Simulation summary

the (11-20) AlBN₂ surface (space group P3m1) (8.6 Å film) was studied in PW91 (remark: doubtful: it includes the strain energy of another functional's geometry), where its specific surface energy equals 1.1 J/m².
the (11-20) PbSiC₂ surface (space group R3m) (8.5 Å film) was studied in PBE, where its average nearest-neighbor distance ⟨d_NN⟩ equals 1.958 Å, its film thickness t from the outermost nuclear positions equals 8.143 Å and its shortest nearest-neighbor distance equals 1.790 Å.
Within PET-MAD-S 1.6 (machine-learned potential), NbSiC2 (space group R3m) is found to have a volume of 12 A^3/atom.
Within PBEsol, the (100) Ge₃C surface (space group P-4m2) (5.4 Å film) is found to have a specific surface energy of 1.1 J/m².
A substitutional Mn impurity at the Hg site (next to 3 S and 1 Te) in Hg₃S₂Te (space group P3m1) (1 in 12) was studied in PBE (remark: doubtful: the moment doesn't fit the electron count, so bands are partly filled on this k-mesh), where its total spin moment per cell equals 4.889 Bohr magnetons and its maximum spin magnetic moment on a single atom equals 4.064 Bohr magnetons.
orthorhombic copper germanium selenide was studied in PBE, where its volume equals 22 A^3/atom. Experiment gives Cu2GeSe3 (Cc) a volume of 21.48 Å³/atom (293 K, diffraction).
Within PBEsol, TaNb3Co8 (space group R3m) is found to have a cell length a of 4.699 Å and a c of 23.01 Å.
Within r2SCAN, a neutral O vacancy (next to 1 Ge) in HfGeZrTiO₈ (space group C2) (24-atom cell) is found to have a computed maximum bandgap in the neighbourhood of the Fermi energy of 2.325 eV and a computed ε(lowest unoccupied) − ε(highest occupied) of 2.325 eV.
Within r2SCAN, a neutral Se vacancy (site 2 of 5) in a sheet of Sn₃SSe₅ (27-atom cell) (remark: doubtful) is found to have a valence band maximum below the vacuum level of 5.1 eV.
Within r2SCAN, a substitutional Zr impurity at the Ta site (3-fold site) in Ta₂NbN₃ (space group P-6) (25% Zr) is found to have a density of states N(E) averaged over approximately E_F ± 0.4 eV of 0.132 states/eV per atom.
The (100) surface of Cs2S3 (space group Cmc21) (15.1 Å film) was studied in PBE, where its valence band maximum below the vacuum level equals 3.8 eV.
ZnGeTe₃ (space group Pm) was studied in revTPSS (remark: doubtful: it includes the strain energy of another functional's geometry), where its enthalpy of formation equals -0.1 eV/atom.
Within r2SCAN, the (110) surface of Ti4CN3 (space group P4/mmm) (6.3 Å film) is found to have a work function φ of 3.0 eV.
Within PBEsol, the (11-20) Si₂CGe surface (space group P3m1) (3.4 Å film) is found to have a work function φ of 4.5 eV.
ZrSnSe₄ (space group P2/m) was studied in LDA, where its volume equals 25 A^3/atom.
A (010)-oriented surface of niobia (Nb₂O₅) (space group Pmmn) (19.3 Å film) was studied in PBE0@PBE, where its valence band maximum below the vacuum level equals 7.4 eV. When Nb2O5 (phase not stated) is measured, the ionisation energy is 7.79 eV.